Computed values

r2SCAN run on triclinic C7H5N3S6 (space group P-1, #2) (remark: doubtful) finished: mean electronic relative permittivity = 4.880, long-wavelength refractive index (mean over directions) = 2.209
PBEsol run on tetragonal Na2K2PoSe (space group P4/nmm, #129) (remark: doubtful) finished: mean electronic relative permittivity = 4.647, long-wavelength refractive index (mean over directions) = 2.156
PBEsol run on tetragonal Zr2N2O (space group I4/mmm, #139) finished: mean electronic relative permittivity = 5.957, long-wavelength refractive index (mean over directions) = 2.441
PBEsol run on Ta2Pt2AlIn (space group P-4m2) (remark: doubtful) finished: mean electronic relative permittivity = 22.39, long-wavelength refractive index (mean over directions) = 4.732
PBEsol run on rhombohedral Sn2Rb2O3 (space group R-3m, #166), applied [1-100]–[0001] shear of +1.2% (remark: doubtful) finished: mean electronic relative permittivity = 5.248, long-wavelength refractive index (mean over directions) = 2.291
EV93 run on tetragonal AgLa2LiO2Se2 (space group P-4m2, #115) finished: mean electronic relative permittivity = 6.289, long-wavelength refractive index (mean over directions) = 2.508, birefringence (extraordinary less ordinary index) = -0.087
PBEsol run on hexagonal TaLiTe2 (space group P63/mmc, #194) (remark: doubtful) finished: mean electronic relative permittivity = 15.36, long-wavelength refractive index (mean over directions) = 3.919
AK13 run on trigonal GaTlSSe (space group P3m1, #156) (remark: doubtful) finished: mean electronic relative permittivity = 7.525, long-wavelength refractive index (mean over directions) = 2.743
PBEsol run on trigonal Zn2MgO3 (space group P3m1, #156), -1.2% uniaxial deformation along [11-20] (remark: doubtful) finished: mean electronic relative permittivity = 4.254, long-wavelength refractive index (mean over directions) = 2.062
PBEsol run on CuInBr4 (space group I-4) (remark: doubtful) finished: mean electronic relative permittivity = 4.435, long-wavelength refractive index (mean over directions) = 2.106
LDA run on trigonal HfLi2F6 (space group P-31m, #162), under an applied pressure of 3 GPa finished: mean electronic relative permittivity = 2.361, long-wavelength refractive index (mean over directions) = 1.537, birefringence (extraordinary less ordinary index) = 0.006
PBEsol run on orthorhombic BAl3P2As2 (space group Cmm2, #35) (remark: doubtful) finished: mean electronic relative permittivity = 10.34, long-wavelength refractive index (mean over directions) = 3.215
PBEsol run on ZnCdSe4 (space group P21/c) (remark: doubtful) finished: mean electronic relative permittivity = 13.29, long-wavelength refractive index (mean over directions) = 3.646
r2SCAN run on rhombohedral In4P3As (space group R3m, #160) (remark: doubtful) finished: mean electronic relative permittivity = 10.37, long-wavelength refractive index (mean over directions) = 3.220
HLE16 run on tetragonal LiAgBa2Te2F2 (space group P-4m2, #115) finished: mean electronic relative permittivity = 4.355, long-wavelength refractive index (mean over directions) = 2.087
EV93 run on hexagonal RuN3O3Br (space group P63mc, #186) (remark: doubtful) finished: mean electronic relative permittivity = 3.156, long-wavelength refractive index (mean over directions) = 1.776
PBEsol run on tetragonal GePtO4 (space group I41md, #109) (remark: doubtful) finished: mean electronic relative permittivity = 7.394, long-wavelength refractive index (mean over directions) = 2.719
AK13 run on rhombohedral Al2Mg3S6 (space group R3, #146) finished: mean electronic relative permittivity = 3.421, long-wavelength refractive index (mean over directions) = 1.850, birefringence (extraordinary less ordinary index) = 0.005
EV93 run on monoclinic Mg4Te2I3Br (space group Cm, #8) finished: mean electronic relative permittivity = 5.045, long-wavelength refractive index (mean over directions) = 2.246
HLE16 run on orthorhombic Hg3ZnS2Se2 (space group Fmm2, #42) (remark: doubtful) finished: mean electronic relative permittivity = 7.070, long-wavelength refractive index (mean over directions) = 2.659
PBEsol run on trigonal CsGeBiI6 (space group P-31m, #162) (remark: doubtful) finished: mean electronic relative permittivity = 5.609, long-wavelength refractive index (mean over directions) = 2.368
PBEsol run on tetragonal Sr4Sb2S (space group I4/mmm, #139) (remark: doubtful) finished: mean electronic relative permittivity = 9.688, long-wavelength refractive index (mean over directions) = 3.112
PBEsol run on MgCdZn2O4 (space group Pm), +2% biaxial strain in the (010) plane (remark: doubtful: the k-mesh, or the interpolation on it, may be too coarse) finished: mean electronic relative permittivity = 5.349
PBEsol run on tetragonal ZnHg2Be2Te5 (space group I-4m2, #119) (remark: doubtful) finished: mean electronic relative permittivity = 11.64, long-wavelength refractive index (mean over directions) = 3.412
r²SCAN+D3(BJ)-ATM run on monoclinic C4H10N4Se2 (space group P21/c, #14) finished: mean electronic relative permittivity = 3.348, long-wavelength refractive index (mean over directions) = 1.830
PBEsol run on NaMgSb (space group P4/nmm), -1% uniaxial strain along [110] (remark: doubtful) finished: mean electronic relative permittivity = 9.444, long-wavelength refractive index (mean over directions) = 3.073
PBEsol run on trigonal InGaP2 (space group P3m1, #156) (remark: doubtful) finished: mean electronic relative permittivity = 10.93, long-wavelength refractive index (mean over directions) = 3.305
LDA run on rhombohedral NaNCO (space group R3m, #160) finished: mean electronic relative permittivity = 2.230, long-wavelength refractive index (mean over directions) = 1.493, birefringence (extraordinary less ordinary index) = 0.266; vs measured: refractive index = 1.629 (powder, at 589 nm, along c, grain immersion)
PBEsol run on Rb2SnClBr5 (space group I4mm) (remark: doubtful) finished: mean electronic relative permittivity = 3.513, long-wavelength refractive index (mean over directions) = 1.874
r²SCAN+D3(BJ) run on monoclinic BiAg2SbO4 (space group C2, #5), in the K2BiSbO4 lattice finished: mean electronic relative permittivity = 5.070, long-wavelength refractive index (mean over directions) = 2.252
r2SCAN run on triclinic C6Cl4F8N2O6 (space group P-1, #2) finished: mean electronic relative permittivity = 2.261, long-wavelength refractive index (mean over directions) = 1.504
EV93 run on KLiZnTe2 (space group I-4m2) finished: mean electronic relative permittivity = 5.708, long-wavelength refractive index (mean over directions) = 2.389